Calculated properties

Crystal, Symmetry, Case, observed, Functional, Remark, Result
LaCuSnS3, Pmmn, -, -, DFT-PBEsol, -, formation energy -1.11 eV per atom
Co2As3S3, R3, -, -, DFT-r2SCAN, -, density 5.50 g/cm³; energy above competing phases 119 meV/atom; cohesive energy 3.65 eV/atom
3R-Fe₂Ga₂S₅, -, -, -, r2SCAN+rVV10, -, density 4.00 g/cm³; cohesive energy 4.12 eV/atom
PmMg₃Bi₃, "P6₃/mmc, no. 194", -, -, DFT-r2SCAN, -, volume 32.1 Å³ per atom
La2CuFeO6, R-3, -, -, DFT-r2SCAN, -, volume 11.7 Å³ per atom
TiSnSb, "Fddd, no. 70", -, -, DFT-r2SCAN, -, theoretical band gap 0.00 eV
MgSO₄, "I4₁/amd, no. 141", -, "MgSO4 (Pnma): volume = 11.30 Å³/atom (4 K, diffraction)", DFT-PBE, -, volume 10.8 Å³ per atom
Ag3VO4, R3m, -, -, DFT-HSE06, -, theoretical least direct gap 2.59 eV
Na₂ZnO₂, "C2/c, no. 15", -, -, r2SCAN+U, -, volume 13.2 Å³ per atom
ordered NiSn₀.₅Si₀.₅, "Pmmn, no. 59", -, -, DFT-r2SCAN, -, volume 14.6 Å³ per atom
LuMg₂TaO₆, "R3, no. 146", -, -, DFT-r2SCAN, the crystal is unstable, energy given off on taking up solid Si 1.14 eV per Si atom
TlCrCl₃, "P2₁/c, no. 14", -, -, r2SCAN+U+rVV10, -, volume 24.7 Å³ per atom
SrCuScTe₃, "Cmcm, no. 63", -, -, HSEsol, -, formation energy -1.33 eV per atom
Ba₃Ca₃GaBi₂, "P6̄2m, no. 189", -, -, r2SCAN+rVV10, -, formation energy -0.82 eV per atom
scheelite LuNbO₄, "I4₁/a, no. 88", -, -, G0W0 from r2SCAN (with r2SCAN's spin-orbit coupling added), -, theoretical least direct gap by G0W0 with spin-orbit coupling 5.82 eV; theoretical excess of the least direct gap over the band gap by G0W0 with spin-orbit coupling 0.08 eV
rocksalt NaF, "Fm3̄m, no. 225", "ion: Na, by: vacancy", -, the learned potential PET-MAD (on structures that it relaxed and DFT didn't), -, "migration barrier for Na by vacancies, by a learned potential 0.75 eV; migration barrier for Na by vacancies in all three directions, by a learned potential 0.75 eV"
Mg₂NbN₃, "P3̄m1, no. 164", -, -, DFT-r2SCAN, -, volume 10.8 Å³ per atom
ordered W₀.₅Mo₀.₅IBr₂, "C2/m, no. 12", -, -, r2SCAN+U, -, largest atomic moment 2.28 μB; magnetisation 0.00 T; lead of parallel spins over the best other order -129 meV per magnetic atom
CuMoF₆, "P1̄, no. 2", -, -, r2SCAN+U, -, volume 12.9 Å³ per atom
calcite-type AlBO3, R-3c, -, -, DFT-r2SCAN, -, electronic permittivity by r2SCAN 3.04
MgPd₂Al₂, "P3̄m1, no. 164", -, -, DFT-r2SCAN, -, formation energy -0.71 eV per atom
Li2BeO2, I-42d, -, -, DFT-r2SCAN, -, shear modulus 82.3 GPa; Young's modulus 197 GPa
AgBr, "Pm3̄m, no. 221", -, AgBr (Fm-3m): volume = 24.04 Å³/atom (diffraction), DFT-HSE06, -, volume 28.6 Å³ per atom
Mg₂MoO₄Br₂, "Amm2, no. 38", -, -, DFT-PBE, -, volume 33.0 Å³ per atom